First-principles data

Within HSE06@PBE, a (010) slab of ferroelectric orthorhombic HfO₂ (t_film = 5.0 Å) is found to have a calculated E_gap of 5.29 eV. Experiment gives bulk HfO2 (phase not stated) a band gap of 5.68 eV.
Within r²SCAN, a (112̄0) slab of ordered Ga₀.₅Al₀.₅N (P3m1) (t_film = 7.9 Å) is found to have a calculated E_gap of 2.66 eV.
CuAu-ordered AlGaAs2 (P-4m2) was studied in HSE06, where its calculated E_gap equals 1.86 eV.
BN (P-6m2) was studied in LDA, where its calculated E_gap equals 4.24 eV. In experiments on it, the optical gap is 6.04 eV (deep-UV cryogenic micro-photoluminescence of the exciton).
Within PW91, a (001)-oriented film of Cu₂Sb (copper antimonide) (thickness ≈ 12 Å, Pb substituted for the outermost Sb) is found to have a calculated E_gap of 0.00 eV.
A (112̄0) slab of ordered Ga₀.₅Al₀.₅P₀.₅Sb₀.₅ (R3m) (t_film = 6.2 Å) was studied in HSE06@PBE, where its calculated E_gap equals 0.70 eV.
The (10-10) surface of ZrNiAl (P-62m) (11.9 Å film) was studied in LDA, where its calculated E_gap equals 0.00 eV.
ordered ZnS₀.₅Se₀.₅ (Pmc2₁) was studied in GLLB-SC, where its calculated E_gap equals 2.98 eV.
Within rVV10, SnGeSe2 (Pmc21) is found to have a calculated E_gap of 0.61 eV.
A (110) slab of V₂WTi intermetallic (Fm3̄m) (t_film = 6.5 Å) was studied in WC, where its calculated E_gap equals 0.00 eV.
Within HSE06, a (110) slab of PtCs₂H₃F₃ (Fmm2) (t_film = 12.4 Å) is found to have a calculated E_gap of 3.89 eV.
A (010) slab of TiMo₂ intermetallic (Fmmm) (t_film = 11.4 Å) was studied in r²SCAN, where its calculated E_gap equals 0.00 eV.
The (100) surface of WMoN2 (Imm2) (7.1 Å film) was studied in PBE, where its calculated E_gap equals 0.00 eV.
MgIn intermetallic (R3̄m) was studied in LDA, where its calculated E_gap equals 0.00 eV.
ordered Ge₀.₅Si₀.₅O₂ (C2/m) was studied in PBEsol, where its calculated E_gap equals 3.74 eV.
Within optB88-vdW, a (100) slab of tetragonal HfH₂ (t_film = 5.2 Å) is found to have a calculated E_gap of 0.00 eV.